DFT results

PBEsol gives Ca₃Co₂O₆ in R3̄c, No. 167 a magnetic moment per atom of 0.4 Bohr magnetons per atom. Measurements on Ca3Co2O6 (R-3c) find a saturation moment per atom of 0.4364 μB (Ca3Co2O6-type chain structure, magnetization).
r²SCAN predicts that FeCo₂Se₄ in C2/m, No. 12 has a magnetic moment per atom of 0.5 Bohr magnetons per atom.
DD-RSH-CAM gives tetragonal copper nitroprusside (FeCuC₅N₆O) a magnetic moment per atom of 0.1 Bohr magnetons per atom.
PBEsol gives Fe₂PtB₂ in P4/mbm, No. 127 a magnetic moment per atom of 0.8 Bohr magnetons per atom.
LDA predicts that Ta₃VS₆Se₂ in P3m1, No. 156 has a magnetic moment per atom of 0.1 Bohr magnetons per atom.
HSE06 predicts that SrMnNiAs₂ in I4̄m2, No. 119 (remark: doubtful) has a magnetic moment per atom of 0.6 Bohr magnetons per atom.
AM05 predicts that Ni₇Cu₂ in C2/m, No. 12 has a magnetic moment per atom of 0.4 Bohr magnetons per atom.
r²SCAN0 predicts that MoPO4 in Cmcm (at 15 GPa) (remark: not the ground state) has a magnetic moment per atom of 0.5 Bohr magnetons per atom.
optB86b-vdW predicts that Fe₂Rh₅Pt in I4/mmm, No. 139 has a magnetic moment per atom of 0.9 Bohr magnetons per atom.
AM05 predicts that VSe in Cmcm has a magnetic moment per atom of 0.0 Bohr magnetons per atom.
HSE06 gives Mn₂Hf₂CSi₂ in I4/mmm, No. 139 a magnetic moment per atom of 1.1 Bohr magnetons per atom.
rev-vdW-DF2 predicts that W2V2STe7 in P3m1 (+2% biaxial strain in the (0001) plane) has a magnetic moment per atom of 0.1 Bohr magnetons per atom.